Simulation summary

RbAu3Se2 (P-3m1), Sb substituting for Se, 8.33% Sb; GGA-PBEsol (remark: doubtful); lattice constant c 5.460 Å
ZrWN2 (P-6m2), Sn substituting for Zr, 25% Sn; GGA-PBEsol; lattice constant c 4.390 Å; mean distance from the doped site to its 5 nearest neighbours 2.097 Å; change in volume per atom 1.382 %
ZrO2 (P42/nmc), P substituting for O, 25% P; r²SCAN; lattice constant c 6.918 Å; mean distance from the doped site to its 2 nearest neighbours 2.646 Å; change in volume per atom 36.23 %
AgAuCl3Cs2I3 (Fmm2); GGA-PBE (remark: doubtful); lattice constant c 11.23 Å; mean distance from Au to its 2 nearest neighbours 2.337 Å
ClCsO3 (R3m); GGA-PBE (remark: doubtful); lattice constant c 8.889 Å; vs expt.: a = 6.424, c = 8.254 Å (298 K, X-ray diffraction)
F3In (R-3c); GGA-PBEsol; lattice constant c 14.48 Å; density 4.670 g/cm³; mean distance to the nearest neighbour 2.080 Å; mean distance from In to its 6 nearest neighbours 2.080 Å; vs expt.: a = 5.41, c = 14.377 Å (diffraction), density 4.39 g/cm³ (hexagonal, 298 K)
ClF5Li6 (P2/m), S-on-F substitution (SF) (site 2 of 3), 1-in-10 replacement; GGA-PBE (remark: doubtful); lattice constant c 7.949 Å
GeSb2Se2Te2 (R3m), P-on-Se substitution (PSe) (6-fold site), 1-in-8 replacement; r²SCAN+rVV10 (remark: doubtful); lattice constant c 40.77 Å
BiH6Na (R-3), Sn-on-Bi substitution (SnBi), 1-in-4 replacement; GGA-PBE (remark: doubtful); lattice constant c 14.88 Å
NiSb2O4 (P42/mbc), Bi substituting for Sb, 1 in 8; GGA-PBEsol (remark: not the ground state); lattice constant c 6.044 Å; mean distance from the doped site to its 3 nearest neighbours 2.129 Å; change in volume per atom 0.186 %
S (C2); PBE+D3(BJ); lattice constant c 4.411 Å; density 2.233 g/cm³; mean distance to the nearest neighbour 2.077 Å; mean distance from S to its 2 nearest neighbours 2.077 Å; vs expt.: S (rhombic α, Fddd): density 2.07 g/cm³ (293 K)
chalcopyrite AgGaS2; GGA-PBEsol (remark: doubtful); lattice constant c 10.57 Å; vs expt.: a = 5.754, c = 10.3 Å (chalcopyrite)
As5Bi3 (R3m), Ge-on-As substitution (GeAs) (next to 3 Bi), 10% Ge doping; GGA-PBE (remark: doubtful: differences from other cells or methods may come from unequal k-meshes, smearings or other settings); lattice constant c 11.37 Å; mean distance from the doped site to its 3 nearest neighbours 2.818 Å; change in volume per atom -0.188 %
As3RbZn4 (P4/mmm), Ga-on-Zn substitution (GaZn), 25% Ga doping; r²SCAN (remark: doubtful: the k-mesh, or the interpolation on it, may be too coarse); lattice constant c 9.824 Å
Ga3InSe2Te2 (P3m1), Sb-on-Te substitution (SbTe) (next to 3 In), 1-in-8 replacement; PBE+D3(BJ) (remark: doubtful); lattice constant c 16.51 Å; mean distance from the doped site to its 3 nearest neighbours 2.830 Å
AlAs2In2Sb (Imm2), Ge-on-In substitution (GeIn) (next to 4 As), 1-in-10 replacement; GGA-PBEsol (remark: doubtful); lattice constant c 18.28 Å; change in volume per atom -0.315 %